DFT results

[PET-MAD-S 1.6 (machine-learned potential)] In2Te3 in R-3c, #167: ΔHf = -0.35 eV per atom [observed: In2Te3 (F-43m): formation enthalpy -191.6 kJ/mol (298.15 K)]
[BEEF-vdW] LaKO2 in P63/mmc, #194: ΔHf = -2.74 eV per atom
[DFT (PBEsol)] TaNa3S2Se2 in Fmm2, #42: ΔHf = -1.03 eV per atom
[r2SCAN+SOC] PdV4Si5 in P4/mmm, #123: ΔHf = -0.19 eV per atom
[HSE06 hybrid DFT] YSc2InN4 in Pmmm: ΔHf = -1.37 eV per atom
[rev-vdW-DF2] SnTiZn2O6 in R3, #146 (remark: doubtful: it includes the strain energy of another functional's geometry): ΔHf = -2.11 eV per atom
[PET-MAD-S 1.6 (machine-learned potential)] MnP-type PtGe: ΔHf = -0.46 eV per atom [observed: formation enthalpy -90.79 kJ/mol, or -0.4705 eV/atom (direct synthesis calorimetry)]
[RPA@r2SCAN] AuTa in P4/mmm, #123: ΔHf = -0.01 eV per atom
[r2SCAN+D3(BJ)] Y2KF7 in Cmmm, #65: ΔHf = -4.20 eV per atom
[DFT-LDA] NaOsO3 in R-3c (remark: doubtful: it includes the strain energy of another functional's geometry): ΔHf = -1.57 eV per atom
[mBEEF] ScMgB4 in Pmmm, #47, 1:1 superlattice: ΔHf = -0.51 eV per atom
[HSE06 hybrid DFT] Sn3Cu4Au in Pmm2, #25: ΔHf = 0.05 eV per atom
[rVV10] InCu2Sn4 in R-3m (remark: doubtful: it includes the strain energy of another functional's geometry): ΔHf = 0.06 eV per atom
[BLYP] Co3TaTi4 in P4/mmm, #123 (remark: doubtful: it includes the strain energy of another functional's geometry): ΔHf = -0.28 eV per atom
[SCAN+rVV10] Na2Zn2GeSn in P-6m2, #187: ΔHf = -0.09 eV per atom
[revTPSS] NbTaSnO6 in Cm, #8 (remark: doubtful: it includes the strain energy of another functional's geometry): ΔHf = -2.28 eV per atom
[vdW-DF-cx] BaSr3Te4 in Pm-3m: ΔHf = -1.78 eV per atom
[DFT-LDA] Mn3Al2Hf in P4/mmm, #123 (remark: doubtful: it relaxed to a cell whose proportions differ from the given one's by over 8%): ΔHf = -0.15 eV per atom
[r2SCAN meta-GGA] AgLuSe2 in P2/m, #10: ΔHf = -1.35 eV per atom
[r2SCAN-L] AgZrHf2N in P4/mmm, #123: ΔHf = -0.75 eV per atom
[r2SCAN meta-GGA] Rb5TlC2O6F2 in Pm: ΔHf = -2.01 eV per atom
[vdW-DF3-opt2] Zr8As3P in I4mm, #107 (remark: doubtful: it includes the strain energy of another functional's geometry): ΔHf = -0.95 eV per atom
[RPA@r2SCAN] RhVMo2 in P4/mmm, #123: ΔHf = 0.03 eV per atom
[AM05] AlCuRu2 in P4/mmm, #123: ΔHf = -0.10 eV per atom
[DFT (PBEsol)] YScIn2N4 in Cmmm: ΔHf = -0.84 eV per atom
[SevenNet-0 (machine-learned potential)] AlHf2Zr3C2 in P3m1, #156: ΔHf = -0.59 eV per atom
[DFT (PBEsol)] ScRbGeBr2Cl4 in C2, #5: ΔHf = -1.67 eV per atom
[r2SCAN meta-GGA] NaTlFe2S4 in Cm (remark: not the ground state; doubtful): ΔHf = -0.47 eV per atom
[vdW-DF] Sn2ZrS6 in R-3, #148: ΔHf = -0.85 eV per atom
[PET-OMAD-S+D3(BJ) (machine-learned potential)] SrSeS in Cmcm: ΔHf = -1.44 eV per atom
[MACE-MPA-0 (machine-learned potential)] NbBaNO2 in P4mm, #99: ΔHf = -2.28 eV per atom
[DFT (PBEsol)] PbLi2Se3 in Imm2, #44: ΔHf = -0.65 eV per atom